{"compound": "Nd2GeB2O8", "space_group": "Pbcn", "method": "HSE06", "remark": "4f levels left out", "computed electronic band gap [eV]": 6.56}
{"compound": "Cu3Rb3As2", "space_group": "R-3m, rhombohedral", "method": "HSE06", "computed electronic band gap [eV]": 2.09}
{"compound": "Cu2FeTi3P6O24", "space_group": "P1, triclinic", "method": "HSE06", "computed electronic band gap [eV]": 0.08}
{"compound": "Mg3Cr4(PO4)6", "space_group": "P-1", "method": "HSE06", "computed electronic band gap [eV]": 4.36}
{"compound": "RhCu2TeO6", "space_group": "P-1, triclinic", "method": "HSE06", "computed electronic band gap [eV]": 1.47}
{"compound": "Au2MnCl8", "space_group": "C2/c, monoclinic", "method": "r2SCAN+U+rVV10", "computed electronic band gap [eV]": 1.36}
{"compound": "TiFeLaSrO6", "space_group": "F-43m, cubic", "method": "HSE06", "computed electronic band gap [eV]": 3.41}
{"compound": "AmNaFr2F6", "space_group": "Fm-3m, cubic", "method": "r2SCAN", "computed electronic band gap [eV]": 0.84}
{"compound": "dibarium silicide", "space_group": "Fm-3m, cubic", "method": "r2SCAN", "computed electronic band gap [eV]": 0.19}
{"compound": "GaIn6Mg5", "space_group": "Immm, orthorhombic", "method": "r2SCAN", "computed electronic band gap [eV]": 0.00}
{"compound": "AlMgF5", "space_group": "P212121, orthorhombic", "method": "HSE06", "computed electronic band gap [eV]": 9.74}
{"compound": "MnPd3Ag2", "space_group": "Cmmm", "method": "r2SCAN", "computed electronic band gap [eV]": 0.00}
{"compound": "ScAmB2O6", "space_group": "R-3, rhombohedral", "method": "HSE06", "computed electronic band gap [eV]": 3.14}
{"compound": "Sr2InTaO6", "space_group": "C2/m", "method": "GW (G0W0@r2SCAN)", "computed electronic band gap [eV]": 6.31, "experiment": "Sr2InTaO6 (P21/c): band gap 3.84 eV (powder, diffuse reflectance)"}
{"compound": "Pb2SeI2", "space_group": "R-3m", "method": "HSE06", "computed electronic band gap [eV]": 1.86}
{"compound": "Ti6CSb", "space_group": "R-3, rhombohedral", "method": "r2SCAN", "computed electronic band gap [eV]": 0.00}
{"compound": "germanium oxide", "space_group": "C2/c, monoclinic", "method": "HSE06", "computed electronic band gap [eV]": 5.19, "experiment": "GeO2 (amorphous): optical gap 5.63 eV"}
{"compound": "InNbF6", "space_group": "R-3", "method": "GW (G0W0@r2SCAN)", "computed electronic band gap [eV]": 6.11}
{"compound": "CeLaSbBr2", "space_group": "P3m1, trigonal", "method": "r2SCAN+rVV10", "computed electronic band gap [eV]": 0.00}
{"compound": "CrAcO3", "space_group": "Pm-3m, cubic", "method": "r2SCAN+U", "computed electronic band gap [eV]": 2.92}
{"compound": "Cs4CaCd3F12", "space_group": "Im-3m", "method": "r2SCAN", "computed electronic band gap [eV]": 4.74}
{"compound": "IrTiYO6", "space_group": "C2/c, monoclinic", "method": "HSE06", "computed electronic band gap [eV]": 1.59}
{"compound": "In5Y3O12", "space_group": "Ia-3d, cubic", "method": "HSE06", "computed electronic band gap [eV]": 3.46}
{"compound": "Lu5CsSe8", "space_group": "C2/m, monoclinic", "method": "r2SCAN+rVV10", "computed electronic band gap [eV]": 1.91}
{"compound": "AlMo", "space_group": "P4/nmm, tetragonal", "method": "r2SCAN", "computed electronic band gap [eV]": 0.00}
{"compound": "BiCuSF2", "space_group": "Cmcm", "method": "r2SCAN", "computed electronic band gap [eV]": 1.91}
{"compound": "KNpAs2O8", "space_group": "C2/m, monoclinic", "method": "r2SCAN", "computed electronic band gap [eV]": 1.00}
{"compound": "Zr2S3", "space_group": "P21/m, monoclinic", "method": "HSE06", "computed electronic band gap [eV]": 0.00}
{"compound": "YCa2SbO6", "space_group": "Pc, monoclinic", "method": "HSE06", "computed electronic band gap [eV]": 5.76}
{"compound": "dipotassium monofluorophosphate", "space_group": "Pnma, orthorhombic", "method": "HSE06", "computed electronic band gap [eV]": 6.41}
{"compound": "ScTlI4", "space_group": "C2/m, monoclinic", "method": "HSE06", "computed electronic band gap [eV]": 1.94}
{"compound": "Hg2BaK2Se4", "space_group": "C2/m, monoclinic", "method": "r2SCAN+rVV10", "computed electronic band gap [eV]": 1.00}